DFT results

Formula & Symmetry & Case & Method & Remark & Result & experiment \\
\hline
CrTaSiC₃ & No. 156 & - & TM & - & density of states within about 0.2 eV of the Fermi level 0.321 states/eV per atom; spin polarisation near the Fermi level 46.43 %; largest spin moment on one atom 1.614 μB & - \\
HfTaNbC3 & P-3m1 & - & LDA & - & volume 11.1 Å³ per atom & - \\
Hf2MoAu & Fm-3m & - & r²SCAN-L & - & calculated band gap 0.00 eV & - \\
Co₄MnSc & No. 216 & - & OFR2 & - & volume 12.5 Å³ per atom & - \\
In₂AsP & No. 123 & - & r²SCAN & - & density of states within about 0.4 eV of the Fermi level 0.487 states/eV per atom; highest zone-centre vibration of the computed cell 222.3 cm⁻¹; energy of mixing from InP and InAs in the Fm-3m structure 11.89 meV/atom & - \\
NiCrBaAs₂ & No. 119 & +3.6% biaxial strain in the (100) plane, other dimensions held & PBEsol & without LO-TO splitting & highest zone-center phonon frequency 283 cm⁻¹ & - \\
AuCs₅O₂Se & No. 123 & - & r²SCAN & without LO-TO splitting & highest zone-center phonon frequency 578 cm⁻¹ & - \\
Cd4SSe3 & P3m1 & - & PET-OMAD-S (machine-learned potential) & - & formation energy -0.58 eV per atom & - \\
AgMgP & No. 129 & - & PBEsol & - & shear modulus (Hill average) 36.15 GPa; Young's modulus (Hill average) 95.37 GPa; elastic constant C11 138.4 GPa; elastic constant C12 45.14 GPa; elastic constant C13 71.65 GPa; elastic constant C33 141.6 GPa & - \\
NaYAs2O7 & C2 & -1% uniaxial strain along [100] & PBEsol & - & lowest optical phonon at the zone centre (negative if imaginary) 26.78 cm⁻¹; mean electronic relative permittivity 3.131; long-wavelength refractive index (mean over directions) 1.770 & - \\
MoNbTi₆Ge₄ & No. 12 & - & PET-OMat-S (machine-learned potential) & - & lowest optical phonon at the zone centre (negative if imaginary) 96.78 cm⁻¹ & - \\
LaSrO₄ & No. 8 & - & HSE06 & - & calculated band gap 0.00 eV & - \\
NbCo2 & Immm & - & PBEsol+DMFT & - & largest lasting moment of a d shell in the paramagnet 0.435 μB; largest instantaneous moment of a d shell 1.730 μB; mass enhancement of the quasiparticles 1.707 & - \\
InPtZr & No. 216 & - & LDA & - & lowest optical phonon at the zone centre (negative if imaginary) 147.8 cm⁻¹ & - \\
2H-CuAlO2 & P63/mmc & at 12 GPa & PBEsol+DMFT & - & largest lasting moment of a d shell in the paramagnet 0.006 μB; largest instantaneous moment of a d shell 0.376 μB & - \\
Cu₆ZrSc & No. 123 & - & r²SCAN & - & density of states within about 0.2 eV of the Fermi level 0.798 states/eV per atom & - \\
L21 SnCo₂Fe & - & - & PBEsol & - & net magnetic moment 1.38 μB per atom & SnCo2Fe (Fm-3m): saturation moment per atom 1.295 μB (film, 5 K, magnetometry) \\
HfZnNa₂SeS₃ & No. 8 & - & HSE06 & - & calculated band gap 2.73 eV & - \\
In₂AuPd & No. 164 & +3% biaxial strain in the (0001) plane & LDA & without LO-TO splitting & highest zone-center phonon frequency 218 cm⁻¹ & - \\
Hf2PbC & P63/mmc & +1.5% biaxial strain in the (0001) plane, other dimensions held & N12 & - & density of states within about 0.2 eV of the Fermi level 0.376 states/eV per atom; energy relative to the unstrained cell 7.684 meV/atom; mean in-plane stress, positive in tension 4.908 GPa & - \\
La₆Ge₂Se₃S & No. 5 & - & PET-OMAD-S (machine-learned potential) & - & formation energy -1.61 eV per atom & - \\
BiSbSe₃ & No. 160 & at 3 GPa & LDA & - & volume 25.1 Å³ per atom & - \\
marcasite-type RuSb2 & Pnnm & - & PET-OMAD-S (machine-learned potential) & - & volume 21.0 Å³ per atom & volume 21.05 Å³/atom (diffraction) \\
Ni₃RuSi₈ & No. 221 & +1.6% biaxial strain in the (001) plane & r²SCAN & - & density of states within about 0.4 eV of the Fermi level 0.219 states/eV per atom; mean in-plane stress, positive in tension 2.465 GPa & - \\